Crystal & Symmetry & Case & Functional & Remark & Atomic volume [Å³ per atom] & expt. \\
\hline
YAlO$_{3}$ (yttrium orthoaluminate) & P3m1 & - & SevenNet-0+D3(BJ) (machine-learned potential) & - & 11.7 & YAlO3 (P63/mmc): volume = 12.34 Å³/atom (diffraction) \\
InBP$_{2}$ & P$\bar{4}$m2 & - & rSCAN & - & 17.8 & - \\
α-NaAlO2 & R-3m & +1.2% biaxial strain in the (0001) plane & PBE & - & 10.0 & - \\
Mo$_{2}$S$_{3}$Se & P3m1 & uniaxial [11$\bar{2}$0] strain of +1% & GFN1-xTB (tight binding) & doubtful: it relaxed to a cell whose proportions differ from the given one's by over 8% & 18.6 & - \\
ZnSnS$_{2}$ & P$\bar{6}$m2 & - & r²SCAN+rVV10+SOC & - & 27.2 & - \\
Be$_{2}$CaAs$_{2}$ & P$\bar{3}$m1 & - & PBE+D3(BJ) & - & 17.0 & - \\
VTaO$_{5}$ & Pmn2$_{1}$ & - & PBE & - & 13.2 & VTaO5 (Pnma): volume = 16.19 Å³/atom (diffraction) \\
TaW$_{2}$NbSi$_{5}$ & Cm & - & r2SCAN & - & 14.8 & - \\
Sm2Fe5Ni12 & R-3m & - & PBE & - & 13.0 & - \\
Pb$_{2}$SSe & P4/nmm & - & PBEsol & - & 27.1 & - \\
W$_{4}$S$_{5}$Se$_{3}$ & Pm & Pm ordering, 25% unlike pairs & PBE+D3(BJ) & - & 18.3 & - \\
rutile MgF2 & P42/mnm & - & PET-OMat-S+D3(BJ) (machine-learned potential) & - & 11.1 & volume = 10.88 Å³/atom (diffraction) \\
W$_{3}$Ti$_{2}$NbN$_{6}$ & P3m1 & at 5 GPa & PBEsol & - & 9.8 & - \\
TaPb$_{2}$TiO$_{6}$ & P4/mmm & at 12 GPa & MACE-MPA-0 (machine-learned potential) & - & 12.4 & - \\
Pd$_{4}$ZrCaP$_{4}$ & C2/m & - & PET-OMat-S (machine-learned potential) & - & 16.2 & - \\
Zn$_{2}$Mg$_{3}$O$_{5}$ & I4/mmm & - & revTPSS & - & 9.6 & - \\
CaZnO2 & P3m1 & - & PBEsol & - & 14.4 & - \\
MnTi2O4 & Fd-3m & +1.5% uniaxial strain along [110] & PBEsol & - & 10.9 & - \\
Co$_{6}$TaW & P$\bar{6}$m2 & - & MACE-MPA-0 (machine-learned potential) & - & 11.9 & - \\
NiTi$_{4}$P & P4/mcc & - & PBEsol & - & 14.3 & - \\
TaZrPb$_{2}$O$_{6}$ & P4/mmm & at 4 GPa & PBEsol & - & 13.5 & - \\
GaRu$_{2}$ & Cmmm & - & PBEsol & - & 14.0 & - \\
AlGa2N3 & P3m1 & - & r2SCAN & - & 11.1 & - \\
Ni$_{4}$GeSi & Pmc2$_{1}$ & (100) plane strained biaxially by -1.6% & PET-OMat-S (machine-learned potential) & - & 11.2 & - \\
CrFeNi2P2 & P-62m & - & PBE & - & 11.3 & - \\
L21 Ru$_{2}$AlTi & - & - & r2SCAN & - & 13.9 & - \\
Be$_{2}$LiSiGe & P4/nmm & (001) plane strained biaxially by -0.5% & PBE & - & 14.2 & - \\
InScN$_{2}$ & R$\bar{3}$m & - & PBEsol & - & 11.8 & - \\
Pb4GeSn3 & P2 & - & rVV10 & - & 39.1 & - \\
Sn$_{4}$Se$_{5}$S$_{3}$ & Cm & uniaxial [100] strain of -1% & PET-OMat-S+D3(BJ) (machine-learned potential) & - & 24.9 & - \\
MnAs & Pnma & - & MACE-MPA-0 (machine-learned potential) & - & 14.6 & - \\
B2 FeRh & Pm-3m & - & MACE-MPA-0 (machine-learned potential) & - & 13.7 & volume = 13.41 Å³/atom (diffraction) \\